compound, symmetry, system, method, remark, result, experimental value
beta-tin-type indium(III) antimonide, I-4m2, "Sb_In^×, 32 atoms per supercell", PBE+D3, doubtful, D(E) averaged from about 0.4 eV below to about 0.4 eV above EF 0.454 states/eV per atom, -
In4SSeTe2, P3m1, "P_Se, 1 out of 4", DFT (LDA), doubtful, M_tot per cell 0.202 Bohr magnetons; maximum site-projected spin moment 0.034 Bohr magnetons, -
ordered Hf0.2Ti0.8N, I4/m, -, DFT-PBE, -, cell length a 6.825 Å; unit-cell edge length c 4.329 Å; D_calc 7.246 g/cm³; average nearest-neighbour interatomic distance 2.111 Å; closest atom–atom distance 2.098 Å, -
gallia, -, "(100) film, thickness of about 12 Å, with substitution of the outermost Ga by Al", DFT (LDA), -, ionization potential 7.01 eV, -
Cu2O, Pn-3m, -, LAK, -, calculated widest DOS gap near the Fermi level EF 0.808 eV; calculated HOMO-LUMO gap 0.808 eV, band gap 2.2 eV (cuprite)
CdMgSSe, P3m1, "In_Cd, 1 out of 9", PET-OMat-S (machine-learned potential), -, substitution energy E_sub 0.67 eV, -
Al5GaSb6, Pm, "Va_Sb^× (site 6 of 6), 24-atom cell, μi = μi(pure element)", revTPSS, doubtful: it includes the strain energy of another functional's geometry, formation energy 3.23 eV, -
RhO2, P42/mnm, -, DFT-PBE, -, D(E) averaged from about 0.2 eV below to about 0.2 eV above EF 0.652 states/eV per atom, -
tetradymite-type Sb2SeTe2, -, "sheet, N = 3 layers", DFT (LDA), -, electron affinity χ 4.73 eV, -
GaAl3O6, R3, "neutral O interstitial, 40-atom cell, from the pure elements", PBEsol+D3, doubtful: it includes the strain energy of another functional's geometry, formation energy 3.22 eV, -
Ga3SeTe2, Cm, "sheet, 1 monolayer", PBE+D3(BJ), doubtful, electron affinity χ 3.47 eV, -
Hf4IrSi8TiZr2, Pm, -, r2SCAN+SOC, doubtful: it includes the strain energy of another functional's geometry, formation energy referenced to the Pm phases of Hf4Ti3IrSi8 and Hf4Zr3IrSi8 8.452 meV atom⁻¹, -
Ga4Al2P5N, C2, "Zn substituting for Al, 1 in 6", DFT-PBEsol, -, calculated widest DOS gap near the Fermi level EF 0.728 eV; calculated HOMO-LUMO gap 0.000 eV, -
ordered Hf0.5Ti0.5Si, P2_1/m, "As_Si (next to 4 Hf, 2 Si and 3 Ti), 1 out of 16", DFT (r2SCAN), "doubtful: the average over energy may be far from the value at the Fermi level itself, and can even change the other way", D(E) averaged from about 0.4 eV below to about 0.4 eV above EF 0.343 states/eV per atom, -
GeSiTa(0001) surface, P3_212, d_slab = 13.4 Å, DFT-PBE, -, surface energy γ 1.98 J/m^2, -
Al3Ga3N8Y2, Pm, -, HSE06@PBE, -, calculated energy band gap 3.52 eV, -
AlC2GaLi2, P-4m2, -, HSE06@PBE, -, calculated energy band gap 1.63 eV, -
FeNi(010) surface, Cmmm, d_slab = 10.8 Å, DFT-PBE, -, average nearest-neighbour interatomic distance 2.485 Å; vertical distance between the film's topmost and bottommost nuclei 8.918 Å; closest atom–atom distance 2.463 Å, -
γ-gallium(II) selenide, R3m, "sheet, N = 3 layers", DFT (r2SCAN), doubtful, electron affinity χ 3.85 eV, GaSe (phase not stated): electron affinity 3.35 eV
PdPtS2Se2, Pc, "sheet, 1 monolayer", rev-vdW-DF2, -, ionization potential 5.44 eV, -
Al3Ru2, -, "(001) film, thickness of about 7 Å, with substitution of the outermost Al by Cu", DFT-PBE, -, D(E) averaged from about 0.2 eV below to about 0.2 eV above EF 1.143 states/eV per atom, -
bcc iron(111) surface, -, d_slab = 8.1 Å, DFT-PBE, -, work function 3.95 eV, work function 4.81 eV ((111) face)
KS2Sb(001) surface, C2/c, d_slab = 14.8 Å, DFT-PBE, -, ionization potential 4.76 eV, -
AlIn3N6Sc2, P2/m, -, DFT-PBE, -, calculated energy band gap 0.86 eV, -
AlTaCSi, R3m, "(11-20) surface, 4.5 Å film", SevenNet-0 (machine-learned potential), -, surface energy γ 1.85 J/m^2, -
ordered Si2.5Ge0.5N4, Pm, -, DFT (LDA), doubtful: it includes the strain energy of another functional's geometry, formation energy referenced to the P63/m phases of Si3N4 and Ge3N4 9.589 meV atom⁻¹, -
dolomite C2CaMgO6, -, "Va_C^×, 40 atoms per supercell", DFT (r2SCAN), -, M_tot per cell 2 Bohr magnetons; maximum site-projected spin moment 0.575 Bohr magnetons, -
CuO2Zn, P-4m2, "(001) biaxial strain, ε∥ = +1%", PBE+D3(BJ), -, D(E) averaged from about 0.4 eV below to about 0.4 eV above EF 0.586 states/eV per atom, -
Ca2GaSn(010) surface, Amm2, d_slab = 4.5 Å, DFT (LDA), -, calculated energy band gap 0.00 eV, -
Ge2NiPd2Ru(001) surface, P-4m2, d_slab = 13.0 Å, DFT-PBEsol, -, work function 4.76 eV, -
Al2Ga2PSb3, Amm2, -, DFT-PBEsol, -, cell length a 4.223 Å; b lattice parameter 8.450 Å; unit-cell edge length c 11.94 Å, -
beta-germanium(IV) nitride(0001) surface, -, d_slab = 4.7 Å, PBE+D3, doubtful: it includes the strain energy of another functional's geometry, surface energy γ 2.17 J/m^2, -